First-principles data

graphitic ZnO by DD-r²SCANH with spin-orbit coupling -> theoretical energy band gap 3.57 eV [measured: ZnO (P63mc): band gap = 3.35 eV (300 K)]
CoCr2B2 [Immm, #71] by r2SCAN -> largest atom-resolved magnetic moment 1.34 μ_B, μ_0M_s 0.00 T, absolute spin polarisation at the Fermi level 0.00 %, lowest energy among non-FM spin configurations, referenced to FM -44 meV per magnetic atom
Au17Ag6Ni [Immm, #71], (101)-oriented surface by the study of adsorption in BEEF-vdW (on RPBE's structures) -> standard deviation σ_BEEF of the binding energy of adsorbed COOH 0.20 eV, BEEF-vdW ensemble uncertainty in the adsorption energy difference between COOH and HCOO 0.10 eV
ZrLu2N3 [P63/mmc, #194] by r2SCAN -> compression modulus 209 GPa
Os2HfSc [Fm-3m, #225], (311)-oriented surface by PBEsol -> vacuum work function 3.60 eV
spinel WNa2O4 by G0W0 from r²SCAN -> G0W0-corrected r2SCAN minimum direct band gap 7.87 eV, offset of the smallest direct gap above the band gap in G0W0 starting from r2SCAN 0.00 eV
La8Sc3Al4HfO24 [P4/m] by r2SCAN -> average volume per atom 12.1 Å³ per atom
La6Ba8H32Se [R-3, #148] by r²SCAN+rVV10 -> ΔE_f -0.75 eV atom⁻¹
Zr21Sc15B4C36 [P4mm, #99] by r2SCAN -> average volume per atom 12.8 Å³ per atom
Ti4N5 [P-1, #2] by r2SCAN -> ΔE_f -1.73 eV atom⁻¹
TiGd2O5 [P21/c, #14], (100)-oriented surface by band alignment (HSE06, as a correction to r²SCAN) (remark: about 0.3 eV less on a face of like energy) -> limiting band-offset barrier for carriers from GaAs at the most stable face (HSE06) 1.91 eV
Mg9Sb2Te6 [P-42m, #111] by r²SCAN+rVV10 -> magnetic moment 0.00 μB/atom
Y2CoIn [Cmcm] by r2SCAN -> crystal density 6.06 g/cm^3, E_hull (compound itself excluded from the hull) 60 meV/atom, cohesive energy 4.20 eV atom⁻¹, density of states at the Fermi level 0.45 per eV per atom
Zr4ON3 [Pm-3m] by r2SCAN -> compression modulus 255 GPa
VO(AsO4) [Cc] by r²SCAN+rVV10 -> compression modulus 61 GPa
Ta2O5 [I-4m2], (105) surface by r2SCAN -> specific surface energy 0.97 J/m^2
LiTl11Pa4F32 [Pm] by PBE0 -> magnetic moment 0.00 μB/atom
Cr2MgO7 [Pa-3, #205] by r2SCAN -> shear modulus G 23 GPa, modulus of elasticity 58 GPa
SnMg25Se27 [Imm2, #44] by r²SCAN+rVV10 -> ΔE_f -1.39 eV atom⁻¹
NiCo2Li [Immm, #71] by r2SCAN -> average volume per atom 11.5 Å³ per atom
Al2Cu2Ru [I4/mmm, #139] by r2SCAN -> average volume per atom 12.7 Å³ per atom
N3H12NaSn4F12 [P1, #1], (010)-oriented surface by r2SCAN -> specific surface energy 0.25 J/m^2
Ni2GaSn [Pmn21] by r²SCAN+rVV10 -> crystal density 8.99 g/cm^3, E_hull (compound itself excluded from the hull) 97 meV/atom, cohesive energy 4.32 eV atom⁻¹, density of states at the Fermi level 0.40 per eV per atom
SnCaTeO6 [P312, #149] by r2SCAN -> magnetic moment 0.00 μB/atom
ordered Sc0.5In0.5N [I41/amd, #141] by r2SCAN -> ΔE_f -1.00 eV atom⁻¹
Zn2TlCl5 [Fd-3m, #227], (110)-oriented surface by r²SCAN+rVV10 (remark: perhaps lowered by a distortion) -> specific surface energy 0.26 J/m^2
Sb2AsS2 [C2/m, #12] by HSE06+D3 -> ΔE_f -0.22 eV atom⁻¹
Ni2Fe3Mn3Zr4 [P-6m2, #187] by r2SCAN -> average energy of a set of vacancies 2.36 eV
Tl2Si2O7 [C2/m, #12], (110)-oriented surface by r2SCAN -> valence band maximum below the vacuum level 7.41 eV
alluaudite-type NaCdIn2P3O12 by HSE06 -> theoretical smallest direct band-gap energy E_g,dir 5.20 eV, theoretical band gap with SOC 5.18 eV
TaS [I41md] by r²SCAN+rVV10 -> average volume per atom 15.2 Å³ per atom
V2NiO6 [Pbam, #55] by r²SCAN+U -> average volume per atom 12.3 Å³ per atom [measured: V2NiO6 (P-1): volume = 10.88 Å³/atom (diffraction)]